DFT results

Q: What does HSE06 hybrid DFT give for the (110) surface of CuSnSb2 [I-42d] (4.3 Å film)?
A: The calculated band gap is 0.00 eV.

Task: estimate the MS1 result for the (100) face of ZnHgS2 [No. 31] (9.8 Å film).
Answer: calculated band gap 1.56 eV

Task: estimate the HSE06 hybrid DFT result for AuSbO2 [No. 166].
Answer: calculated band gap 0.82 eV

Q: What does PBEsol+SOC give for FeLa2MgS6 [No. 148]?
A: The calculated band gap is 0.00 eV.

Q: What does HSEsol give for TaSc2BC [No. 5]?
A: The calculated band gap is 0.00 eV.

Task: estimate the DFT (PBEsol) result for CaRuC [P4/nmm].
Answer: calculated band gap 0.00 eV

Q: What does TPSS give for GeSe (germanium selenide) [No. 166] (remark: doubtful: the gap is so narrow that the bands may be crossed or inverted)?
A: The calculated band gap is 0.06 eV.
Experimentally, GeSe (Pnma) has a band gap of 1.08 eV (powder, optical reflectance).

Q: What does HSE06 hybrid DFT give for the (110) face of SnNiPdTi [No. 216] (6.6 Å film)?
A: The calculated band gap is 0.00 eV.

Q: What does DFT (PBEsol) give for the (010) surface of ZrTi3Nb3 [P21/m] (11.8 Å film)?
A: The calculated band gap is 0.00 eV.

Q: What does DFT-LDA give for the (11-20) surface of HgZn3S4 [P3m1] (7.7 Å film)?
A: The calculated band gap is 1.81 eV.

Q: What does HSE06 hybrid DFT give for BaCu2Sb2 [P4/nmm]?
A: The calculated band gap is 0.00 eV.

Q: What does OFR2 give for Al2IrCoO8 [No. 71]?
A: The calculated band gap is 0.00 eV.

Task: estimate the evGW0@r2SCAN result for GaIn5P4Sb2 [No. 8].
Answer: calculated band gap 0.53 eV

Q: What does MS-B86bl give for the (10-10) surface of TiPdAl [P63/mmc] (7.7 Å film)?
A: The calculated band gap is 0.00 eV.

Task: estimate the HSE06 hybrid DFT result for LaSeS [No. 8].
Answer: calculated band gap 2.28 eV

Q: What does r2SCAN meta-GGA give for the (110) face of Au3PdHf2 [No. 99] (7.4 Å film)?
A: The calculated band gap is 0.00 eV.